Simulation summary

Q: What does SCAN give for hexagonal CW in P$\bar{6}$m2?
A: The lattice constant a is 2.898 Å and the lattice constant c is 2.826 Å.
Experimentally, it has a = 2.9, c = 2.8 Å (hexagonal).

Q: What does revPBE+D3 give for YAg in Pm-3m?
A: The volume is 22.9 Å³ per atom.
As measured, YAg (Pm-3m) has a volume of 23.70 Å³/atom (diffraction).

Q: What does r²SCAN0 give for rocksalt SmTe in Fm$\bar{3}$m (4f states included as valence states)?
A: The lattice constant a is 6.654 Å.
In the lab, it shows a = 6.593 Å (NaCl type, powder, 300 K, X-ray diffraction).

Q: What does revPBE+D3 give for tetragonal HoO$_4$V in I4$_1$/amd?
A: The elastic constant C33 is 300 GPa, the elastic constant C44 is 45.9 GPa and the elastic constant C66 is 17.4 GPa.
Measurements on it find a C33 of 310.5 GPa, a C44 of 48.5 GPa and a C66 of 16.07 GPa.

Q: What does HSE06+D3 give for orthorhombic K$_3$S$_4$Sb?
A: The formation energy is -1.07 eV per atom.

Task: estimate the LAK result for hcp Zn (remark: the same as without the splitting, since it has no polar mode).
Answer: highest phonon at Γ with LO-TO splitting 172 cm⁻¹

Q: What does RPBE give for rhombohedral Co$_3$Lu in R$\bar{3}$m?
A: The magnetic moment is 0.95 μB per atom.

Task: estimate the B3LYP result for tetragonal BH$_4$K in P4$_2$/nmc.
Answer: calculated band gap 7.89 eV

Q: What does HSE06 give for cyanospinel C$_4$HgK$_2$N$_4$?
A: The bulk modulus is 16 GPa.

Q: What does r²SCAN+D3 give for CuV2S4 in Fd-3m?
A: The magnetic moment is 0.43 μB per atom.

Q: What does G0W0@r²SCAN give for zincblende AsIn (r2SCAN+rVV10 optimized structure)?
A: The calculated band gap is 0.39 eV.
In experiments on it, the band gap is 0.35 eV (bulk).

Task: estimate the r²SCAN0 result for perovskite potassium zinc fluoride.
Answer: isotropic shear modulus 42.5 GPa, isotropic Young's modulus 110 GPa, isotropic Poisson's ratio 0.292, elastic constant C11 152 GPa, elastic constant C12 56.1 GPa and elastic constant C13 56.1 GPa
As measured, KZnF3 (Pm-3m) has a shear modulus of 39.2 GPa (cubic perovskite, 295 K, Hill average of measured single-crystal elastic constants, ultrasonic pulse), a Poisson's ratio of 0.289 (cubic perovskite, 295 K, Hill average of measured single-crystal elastic constants, ultrasonic pulse), a C11 of 134.5 GPa and a C12 of 52.7 GPa.

Task: estimate the vdW-DF-cx result for B2 TiNi in Pm-3m.
Answer: lattice constant a 2.975 Å
Measurements on it find a = 3.01 Å (B2, approximate value, 50 at.% Ni).

Task: estimate the rVV10 result for jadarite NaLiHSiB₃O₈.
Answer: elastic constant C33 130 GPa, elastic constant C44 34.2 GPa and elastic constant C66 29.8 GPa

Task: estimate the PBE result for GdIr2 in Fd-3m.
Answer: formation energy -0.78 eV per atom
In experiments on it, the formation enthalpy is -210 kJ/mol, or -0.71 eV/atom (powder, direct synthesis calorimetry).

Q: What does LDA give for C15 Co$_2$Zr?
A: The spin moment of Zr is 0.00 μB and the spin moment of Co is 0.00 μB.